{"compound": "(10-1) monoclinic NiSc6S5 surface", "space_group": "C2/m", "method": "r2SCAN meta-GGA", "remark": "on (10−1), N next to Ni and Sc, H to Ni", "Ea(NH3* dissociation, r2SCAN) [eV]": 0.64, "ETS(NH3 dissociation, r²SCAN) [eV]": -0.33}
{"compound": "(100) monoclinic TaPt3 surface", "space_group": "P2_1/m", "method": "r2SCAN meta-GGA", "work function [eV]": 5.18}
{"compound": "SrPd5", "space_group": "P6/mmm", "method": "r2SCAN meta-GGA", "shear modulus of elasticity [GPa]": 50, "elastic modulus [GPa]": 131}
{"compound": "orthorhombic Tl2Ho5In(AsO4)8", "space_group": "Pmm2", "method": "r²SCAN+rVV10, averaged at 300 K", "average hole effective mass [m_e]": 4.02}
{"compound": "(100) monoclinic K2TaMo5Te6 surface", "space_group": "Pm", "method": "r2SCAN meta-GGA", "γ_surf [J/m²]": 0.15}
{"compound": "CaZn2Sc11S10", "space_group": "P4/nmm", "method": "r2SCAN meta-GGA", "shear modulus of elasticity [GPa]": 58, "elastic modulus [GPa]": 144}
{"compound": "rhombohedral ZnGe4(AsO4)6", "space_group": "R-3", "method": "r²SCAN+rVV10", "vertical energy gap from the conduction band edge to the next band up [eV]": 2.03, "smallest separation ΔE_min to the next band for near-edge hole states [eV]": 0.00, "mh* along the lightest direction [m_e]": 14.00, "highest hole effective mass in any crystal direction [m_e]": 18.55, "magnitude of the exchange splitting of the valence band edge [eV]": 0.00, "vertical energy spacing from the valence band edge to the next band below [eV]": 0.00}
{"compound": "Ni8In4MoTe8", "space_group": "P63/mmc", "system": "(10-10) surface", "method": "r²SCAN+rVV10", "work function [eV]": 4.41}
{"compound": "orthorhombic Mg2SnSe4", "space_group": "Pnma", "method": "r²SCAN+rVV10", "net magnetic moment μ [Bohr magnetons per atom]": 0.00}
{"compound": "orthorhombic LiLaNi", "space_group": "Pnma", "method": "r2SCAN meta-GGA", "net magnetic moment μ [Bohr magnetons per atom]": 0.00}
{"compound": "rhombohedral Y2SiTe4", "space_group": "R-3m", "method": "r²SCAN+D4", "calculated band gap Eg [eV]": 1.18}
{"compound": "PbTe23S12O84", "space_group": "P1", "method": "HSE06 hybrid DFT", "calculated band gap Eg [eV]": 2.73}
{"compound": "TiAg2Au", "space_group": "P4/nmm", "method": "r2SCAN meta-GGA", "net magnetic moment μ [Bohr magnetons per atom]": 0.00}
{"compound": "(11-22) trigonal GaRe2O6 surface", "space_group": "P-31m", "method": "r2SCAN meta-GGA", "work function [eV]": 5.05}
{"compound": "Ga3RhO6", "space_group": "P21/m", "method": "HSE06 hybrid DFT", "calculated Eg^dir [eV]": 3.31}
{"compound": "(001) tetragonal TiNiAu surface", "space_group": "P4/nmm", "method": "learned potential, on a structure that it relaxed and DFT didn't", "MLIP adsorption energy of OH at the MLIP-relaxed geometry, without DFT relaxation [eV]": 0.05}
{"compound": "(110) tetragonal Zr4N5H surface", "space_group": "I4", "method": "r2SCAN meta-GGA", "γ_surf [J/m²]": 1.70}
{"compound": "monoclinic Sc6Mg6ReAu11Sn12", "space_group": "Pm", "method": "DFT (PBEsol)", "shear modulus of elasticity [GPa]": 34, "elastic modulus [GPa]": 90}
{"compound": "MgB7", "space_group": "Imma", "method": "r²SCAN+rVV10", "volumetric mass density [g/cc]": 2.64, "E_hull (compound itself excluded from the hull) [meV/atom]": -32, "cohesive energy (E_coh) [eV/atom]": 5.90, "expt.": "density 2.59 g/cm³ (MgAlB14 type, powder)"}
{"compound": "rhombohedral Ta8Ni3Al13", "space_group": "R-3m", "method": "r2SCAN meta-GGA", "volumetric mass density [g/cc]": 9.22, "E_hull (compound itself excluded from the hull) [meV/atom]": -10, "cohesive energy (E_coh) [eV/atom]": 5.68, "DOS at the Fermi level [per eV per atom]": 0.26}
{"compound": "ζ-vanadia", "space_group": "C2/m", "method": "r²SCAN+rVV10", "calculated band gap Eg [eV]": 1.72, "expt.": "V2O5 (Pmmn): optical gap 2.31 eV (powder, diffuse reflectance)"}
{"compound": "monoclinic Sc4Hf4SnC6", "space_group": "P2/m", "system": "interstitial helium (He_i)", "method": "r2SCAN meta-GGA", "interstitial helium binding energy [eV]": -0.42, "excess volume of the cell with one added He atom over the pristine cell [Å3]": 2.9, "change in the cell's net magnetic moment due to a single helium interstitial [Bohr magnetons]": 0.00}
{"compound": "monoclinic SO3 (sulfuric anhydride)", "space_group": "P2_1/c", "method": "r²SCAN+rVV10", "formation enthalpy [eV/atom]": -1.16, "expt.": "formation enthalpy -105.92 kcal/mol (β, 298 K)"}
{"compound": "(011) AuCd-type NbPt surface", "method": "r2SCAN meta-GGA", "γ_surf [J/m²]": 2.29}